First-principles data

## wurtzite magnesium telluride
OFR2 results
theoretical energy gap: 2.85 eV
lab value: band gap 3.49 eV (β, wurtzite, direct)

## aluminum oxide chloride (#59)
RPBE results
remark: it relaxed far from the starting structure
theoretical energy gap: 5.51 eV

## AgAsSe₂ (#166)
PBE+D3 results
theoretical energy gap: 0.00 eV
lab value: AgAsSe2 (rocksalt (B1), Fm-3m): band gap 0.9 eV

## zircon-type LuVO4 (I41/amd), on the r2SCAN structure
DD-RSH-CAM with spin-orbit coupling results
theoretical energy gap: 5.99 eV
lab value: band gap 3.8 eV (single crystal)

## dithallium telluride (#15)
optB86b-vdW results
theoretical energy gap: 0.49 eV

## α-magnesium dihydride (#136)
r2SCANh results
theoretical energy gap: 5.03 eV

## spinel CdCr2O4 (Fd-3m)
r2SCAN+D3 results
theoretical energy gap: 2.30 eV

## Ba₂YGaTe₅ (#36), using the r2SCAN-rVV10 relaxed structure
r2SCANh results
theoretical energy gap: 1.17 eV
lab value: band gap 1.08 eV (powder, diffuse reflectance)

## caustic potash (#14)
r2SCAN0 results
theoretical energy gap: 6.78 eV

## Ca₁₀Ge₁₆B₆O₅₁ (#32), r²SCAN-relaxed geometry
HSE06 results
theoretical energy gap: 4.95 eV

## chalcopyrite zinc tin diarsenide (#122)
HSE06 results
theoretical energy gap: 0.67 eV
lab value: band gap 0.73 eV

## orthorhombic neodymium ferrite, at the r2SCAN+U geometry
CAM-B3LYP results
remark: 4f levels left out
theoretical energy gap: 6.72 eV
lab value: optical gap 2.06 eV (orthorhombic)

## scheelite-type strontium molybdate(VI) (#88), r²SCAN-relaxed geometry
G₀W₀@r2SCAN, plus r2SCAN's shift by spin-orbit coupling results
theoretical energy gap: 6.22 eV

## Na2SiO3 (Cmc21)
RPBE results
theoretical energy gap: 3.91 eV

## tantalum(IV) chloride (#12)
r²SCAN results
theoretical energy gap: 1.44 eV

## Na2In2GeSe6 (Cc), on the r2SCAN+rVV10 structure
an optimally tuned hybrid with spin-orbit coupling results
theoretical energy gap: 3.02 eV
lab value: band gap 2.47 eV (monoclinic)

## SrHI₃O₉ (#14), r²SCAN-relaxed geometry
HSE06 results
theoretical energy gap: 4.59 eV

## CsCeCdSe₃ (#63)
r²SCAN results
theoretical energy gap: 1.10 eV
lab value: band gap 2.4 eV (orthorhombic)

## chalcopyrite ZnSiP2 (I-42d)
B3LYP results
theoretical energy gap: 2.68 eV
lab value: band gap 2.07 eV (chalcopyrite, 298 K, pseudodirect, possibly indirect)

## SnGeS₃ (#14), using the r2SCAN-rVV10 relaxed structure
PBE0 results
theoretical energy gap: 2.83 eV
lab value: band gap 2.23 eV

## Cs₂ZnGe₃S₈ (#14), using the r2SCAN-rVV10 relaxed structure
DD-RSH-CAM with r2SCAN's spin-orbit coupling results
remark: it relaxed far from the starting structure
theoretical energy gap: 4.23 eV
lab value: Cs2ZnGe3S8 (phase not stated): band gap 3.32 eV

## chalcostibite copper antimony disulphide
PBE0 results
theoretical energy gap: 2.30 eV
lab value: optical gap 1.5 eV (surface oxidised to antimony oxide, optical measurements)

## caesium antimony bromide (#164)
HSE06+D3 results
theoretical energy gap: 2.36 eV
lab value: optical gap 2.3 eV (powder)

## ferrous iodide (#164), using the Hubbard-U-corrected r2SCAN-rVV10 structure
G₀W₀@r2SCAN+U with spin-orbit coupling results
theoretical energy gap: 2.60 eV